{"formula": "Mo2SSe3", "case": "sheet", "xc": "HSEsol", "remark": "doubtful", "electron affinity [eV]": 3.63}
{"formula": "MgZnTe2", "sg": "P3m1, no. 156", "xc": "PBE+D3", "volume [Å³ per atom]": 30.7}
{"formula": "hexagonal Na3Sb", "sg": "P63/mmc", "case": "+3% uniaxial strain along [1-100], other dimensions held", "xc": "vdW-DF-cx", "energy relative to the unstrained cell [meV/atom]": 3.076, "uniaxial stress, positive in tension [GPa]": 1.099}
{"formula": "Ni2Al5", "sg": "R-3m", "case": "-0.8% biaxial strain in the (0001) plane", "xc": "DFT-LDA", "density of states within about 0.2 eV of the Fermi level [states/eV per atom]": 0.378, "energy relative to the unstrained cell [meV/atom]": 1.203, "mean in-plane stress, positive in tension [GPa]": -1.732}
{"formula": "MnFe2Ni", "sg": "P4/mmm, no. 123", "case": "+2% [001] uniaxial strain", "xc": "revPBE", "remark": "doubtful", "density of states within about 0.2 eV of the Fermi level [states/eV per atom]": 0.974, "mean Fermi velocity [10⁵ m/s]": 3.338, "spin polarisation near the Fermi level [%]": 10.09, "largest spin moment on one atom [μB]": 1.757}
{"formula": "YScN2", "sg": "P4/mmm, no. 123", "xc": "DFT (PBEsol)", "remark": "without LO-TO splitting", "top optical phonon [cm⁻¹]": 527}
{"formula": "HfMoP2", "sg": "Imm2, no. 44", "case": "-2.4% [001] uniaxial strain", "xc": "DFT (PBE)", "longest distance from Hf to its first shell of neighbours [Å]": 2.598, "mean transverse strain [%]": 0.673}
{"formula": "AgAlSn2O6", "sg": "P4/mmm, no. 123", "xc": "MACE-MPA-0 (machine-learned potential)", "remark": "without LO-TO splitting", "top optical phonon [cm⁻¹]": 772}
{"formula": "Ti2PtZn", "sg": "P4/mmm, no. 123", "xc": "DFT (PBEsol)", "volume [Å³ per atom]": 15.1}
{"formula": "Sn3As2", "sg": "Pn-3m, no. 224", "xc": "DFT (PBEsol)", "lattice constant a [Å]": 6.699, "density [g/cm³]": 5.590, "mean distance to the nearest neighbour [Å]": 2.901}
{"formula": "In3AlO6", "sg": "R3, no. 146", "xc": "DFT (PBE)", "mean electron mass [electron masses]": 0.19}
{"formula": "NiO2", "case": "sheet", "xc": "WC", "lowest optical phonon at the zone centre (negative if imaginary) [cm⁻¹]": 489.4}
{"formula": "GdCuPb", "sg": "P63/mmc, no. 194", "xc": "DFT (PBEsol)", "net moment [μB per atom]": 2.36}
{"formula": "double perovskite Ca2NiOsO6", "xc": "PBE+U", "largest spin moment on one atom [μB]": 1.750}
{"formula": "SrPbNb2O6", "sg": "P4/mmm", "xc": "MACE-MPA-0 (machine-learned potential)", "shear modulus (Hill average) [GPa]": 57.11, "Young's modulus (Hill average) [GPa]": 154.3, "elastic constant C11 [GPa]": 306.1, "elastic constant C12 [GPa]": 108.9, "elastic constant C13 [GPa]": 110.4, "elastic constant C33 [GPa]": 280.5}
{"formula": "Mo2S2SeTe", "sg": "P3m1, no. 156", "case": "-1% [0001] uniaxial strain", "xc": "PBE+D3(BJ)", "lowest optical phonon at the zone centre (negative if imaginary) [cm⁻¹]": 35.93}
{"formula": "Ga4SbP3As2", "sg": "Cm", "case": "-1% biaxial strain in the (001) plane", "xc": "GFN1-xTB (tight binding)", "energy relative to the unstrained cell [meV/atom]": 1.039, "mean in-plane stress, positive in tension [GPa]": -0.715}
{"formula": "NiAs-type MoN", "case": "-1.5% [1-100] uniaxial strain", "xc": "DFT (PBE)", "volume [Å³ per atom]": 10.0, "measured": "unstrained MoN (P63mc): volume 10.01 Å³/atom (diffraction)"}
{"formula": "HfZrSi2O8", "sg": "Amm2, no. 38", "case": "pressure: 6 GPa", "xc": "PBE+D3(BJ)", "longest distance from O to its first shell of neighbours [Å]": 2.538, "change in volume [%]": -8.901}
{"formula": "ZrTiSiGe", "sg": "Pmmm, no. 47", "xc": "PET-OMAD-S (machine-learned potential)", "bulk modulus [GPa]": 120}
{"formula": "ZrNbSi4", "sg": "F222, no. 22", "xc": "PET-OMat-S (machine-learned potential)", "volume [Å³ per atom]": 15.7}
{"formula": "GaS", "sg": "P-6m2", "case": "+3% biaxial strain in the (0001) plane", "xc": "GW (G₀W₀@PBE)", "computed band gap [eV]": 1.89, "measured": "unstrained GaS (P63/mmc): band gap 2.53 eV"}
{"formula": "TiTa2Nb3N6", "sg": "Cm, no. 8", "case": "shear strain of +4.5% between the [001] and [010] directions", "xc": "DFT (PBEsol)", "mean distance to the nearest neighbour [Å]": 2.129, "shortest distance from Ta to its first shell of neighbours [Å]": 2.079, "longest distance from Ta to its first shell of neighbours [Å]": 2.254}
{"formula": "spinel Na2WO4", "xc": "DFT (PBEsol)", "computed smallest direct gap [eV]": 4.844}